Calculated properties

We ran PBEsol on trigonal BaAlGeH (space group P3m1, trigonal) and found that its lattice constant a is 4.328 Å, its lattice constant c is 5.089 Å, its density is 4.785 g/cm³, its mean distance to the nearest neighbour is 2.148 Å, its shortest distance from Ge to its first shell of neighbours is 2.536 Å and its longest distance from Ge to its first shell of neighbours is 2.536 Å. Measurements on it find a = 4.344 Å (295 K, powder X-ray diffraction).